Computed values

| compound | space group | case | method | remark | result | experiment |
|---|---|---|---|---|---|---|
| TiHf4 | R-3m | - | PBEsol | - | lowest optical phonon at the zone centre (negative if imaginary) -73.25 cm⁻¹ | - |
| tetragonal LaPtGe3 | I4mm, No. 107 | uniaxial strain ∥ [001]: -1.5% | HSE06 | - | volume 20.0 Å³/atom | - |
| TiGeO4 | Cmmm | -1.5% uniaxial strain along [001] | r2SCAN | - | longest distance from O to its first shell of neighbours 1.998 Å; mean transverse strain 0.488 % | - |
| In3Ga2As5 | R3m | +1.5% biaxial strain in the (0001) plane | N12 | doubtful: the gap is so narrow that the bands may be crossed or inverted | theoretical band gap 0.04 eV | - |
| Ag4Pt2GaGe | P-6m2 | on the lattice of Mg4Pt2GaGe | r2SCAN | - | density of states within about 0.2 eV of the Fermi level 0.400 states/eV per atom | - |
| Sn3S2SeTe3 | R3 | - | rVV10 | - | bulk modulus 29 GPa | - |
| tetragonal SrRhSi6 | P4/mmm, No. 123 | - | PET-MAD-S 1.6 (machine-learned potential) | - | shear modulus (Hill average) 46.15 GPa; Young's modulus (Hill average) 119.9 GPa; elastic constant C11 165.0 GPa; elastic constant C12 52.80 GPa; elastic constant C13 75.85 GPa; elastic constant C33 159.7 GPa | - |
| trigonal S | P3221, No. 154 | uniaxial strain ∥ [0001]: +1.5%, transverse dimensions constant | rVV10 | doubtful: it relaxed to a cell whose proportions differ from the given one's by over 8%; without LO-TO splitting | highest zone-center phonon 468 cm-1 | unstrained S (Fddd): highest zone-centre phonon 477 cm⁻¹ (the highest of the modes with A_g symmetry, below 20 K, by vibrational spectroscopy) |
| Mo2PtNi | Pmm2 | - | r2SCAN | - | resistivity at 300 K 20.4 μΩ cm | - |
| rhombohedral Mg2STe | R3m, No. 160 | - | PET-OMat-S (machine-learned potential) | - | formation energy -1.09 eV/atom | - |
| Ag4Pd4Ge | I4/mmm | - | PBEsol+DMFT | - | largest lasting moment of a d shell in the paramagnet 0.017 μB; largest instantaneous moment of a d shell 0.629 μB; mass enhancement of the quasiparticles 1.024 | - |
| rhombohedral NaAgPbCdCl6 | R3, No. 146 | - | HSE06+BSE | - | binding energy of the lowest direct exciton 0.946 eV; energy of the lowest bright exciton 3.507 eV; refractive index at 589 nm with excitons 2.066 | - |
| trigonal SnPbSi2S6 | P312, No. 149 | - | r2SCAN+rVV10 | - | lowest optical phonon at the zone centre (negative if imaginary) 35.15 cm⁻¹ | - |
| tetragonal InO | I4/mmm, No. 139 | - | HSE06 | - | theoretical band gap 1.62 eV | - |
| NiAs-type AlAs | - | uniaxial strain ∥ [0001]: +2%, transverse dimensions constant | SCAN | - | density of states within about 0.2 eV of the Fermi level 0.189 states/eV per atom; mean Fermi velocity 6.762 10⁵ m/s; energy relative to the unstrained cell 4.194 meV/atom; uniaxial stress, positive in tension 3.189 GPa | - |
| rhombohedral PtAgCu3 | R3m, No. 160 | - | PBEsol | - | volume 13.3 Å³/atom | - |